Simulation summary

Cu3Sr2O5 (space group Cmmm) by r2SCAN meta-GGA → upper limit of the phonon spectrum 633 cm^-1, highest longitudinal-optic mode frequency at the Brillouin zone centre 633 cm^-1, ⟨ω_ph⟩ 280 cm^-1, first-moment Debye temperature 537 K, largest phonon DOS gap 0 cm^-1, zero-point vibrational energy 52.0 meV per atom
SnCrAlO6 (space group P42nm) by r²SCAN+U (remark: may be too low, without LO-TO splitting) → upper limit of the phonon spectrum 792 cm^-1
C7H16NPSi (space group P21/m) by r²SCAN+rVV10 → upper limit of the phonon spectrum 3110 cm^-1
perovskite IrCaO3 by r2SCAN meta-GGA (remark: may be too low, without LO-TO splitting) → upper limit of the phonon spectrum 619 cm^-1
Mn7YO12 (space group Im-3) by r²SCAN+U (remark: has imaginary modes; may be too low, without LO-TO splitting) → upper limit of the phonon spectrum 587 cm^-1
Ca5SrO6 (space group C2/m) by r2SCAN meta-GGA → upper limit of the phonon spectrum 552 cm^-1, highest longitudinal-optic mode frequency at the Brillouin zone centre 552 cm^-1, ⟨ω_ph⟩ 280 cm^-1, first-moment Debye temperature 536 K, largest phonon DOS gap 0 cm^-1, zero-point vibrational energy 52.0 meV per atom
CaBaSi (space group Pnma) by r2SCAN meta-GGA → upper limit of the phonon spectrum 254 cm^-1, highest longitudinal-optic mode frequency at the Brillouin zone centre 254 cm^-1, ⟨ω_ph⟩ 137 cm^-1, first-moment Debye temperature 262 K, largest phonon DOS gap 11 cm^-1, zero-point vibrational energy 25.4 meV per atom
Pd3Ca2Ge (space group R-3m) by r2SCAN meta-GGA → upper limit of the phonon spectrum 238 cm^-1, ⟨ω_ph⟩ 139 cm^-1, first-moment Debye temperature 266 K, largest phonon DOS gap 0 cm^-1, zero-point vibrational energy 25.8 meV per atom, specific heat capacity at constant volume c_V (T = 298 K) 0.304 J g⁻¹ K⁻¹
Gd2CF2 (space group P-3m1) by r2SCAN meta-GGA → upper limit of the phonon spectrum 560 cm^-1, highest longitudinal-optic mode frequency at the Brillouin zone centre 553 cm^-1, ⟨ω_ph⟩ 241 cm^-1, first-moment Debye temperature 462 K, largest phonon DOS gap 0 cm^-1, zero-point vibrational energy 44.8 meV per atom
Sr3FeTiO7 (space group I4mm) by r²SCAN+U (remark: has imaginary modes; may be too low, without LO-TO splitting) → upper limit of the phonon spectrum 827 cm^-1
PSe (space group P21/c) by r²SCAN+rVV10 → upper limit of the phonon spectrum 447 cm^-1, ⟨ω_ph⟩ 216 cm^-1, first-moment Debye temperature 414 K, largest phonon DOS gap 54 cm^-1, zero-point vibrational energy 40.1 meV per atom, specific heat capacity at constant volume c_V (T = 298 K) 0.404 J g⁻¹ K⁻¹
MgCu4In (space group F-43m) by r2SCAN meta-GGA → upper limit of the phonon spectrum 306 cm^-1, ⟨ω_ph⟩ 157 cm^-1, first-moment Debye temperature 300 K, largest phonon DOS gap 21 cm^-1, zero-point vibrational energy 29.1 meV per atom, specific heat capacity at constant volume c_V (T = 298 K) 0.361 J g⁻¹ K⁻¹
TaLaCa2O6 (space group Pc) by r2SCAN meta-GGA → upper limit of the phonon spectrum 758 cm^-1, highest longitudinal-optic mode frequency at the Brillouin zone centre 755 cm^-1, ⟨ω_ph⟩ 314 cm^-1, first-moment Debye temperature 602 K, largest phonon DOS gap 69 cm^-1, zero-point vibrational energy 58.4 meV per atom
ZnSe (space group R3m) by r2SCAN meta-GGA → upper limit of the phonon spectrum 249 cm^-1, highest longitudinal-optic mode frequency at the Brillouin zone centre 249 cm^-1, ⟨ω_ph⟩ 153 cm^-1, first-moment Debye temperature 294 K, largest phonon DOS gap 0 cm^-1, zero-point vibrational energy 28.5 meV per atom [expt.: ZnSe (F-43m): Debye temperature 271 K (calorimetric, low-temperature heat capacity); ZnSe (zincblende, F-43m): zone-centre LO phonon 250 cm⁻¹]
Cr2VSe4 (space group C2/m) by r2SCAN meta-GGA → upper limit of the phonon spectrum 289 cm^-1, highest longitudinal-optic mode frequency at the Brillouin zone centre 288 cm^-1, ⟨ω_ph⟩ 181 cm^-1, first-moment Debye temperature 347 K, largest phonon DOS gap 0 cm^-1, zero-point vibrational energy 33.6 meV per atom
Ba2V2O7 (space group P-1) by r2SCAN meta-GGA → upper limit of the phonon spectrum 954 cm^-1, highest longitudinal-optic mode frequency at the Brillouin zone centre 954 cm^-1, ⟨ω_ph⟩ 357 cm^-1, first-moment Debye temperature 685 K, largest phonon DOS gap 158 cm^-1, zero-point vibrational energy 66.4 meV per atom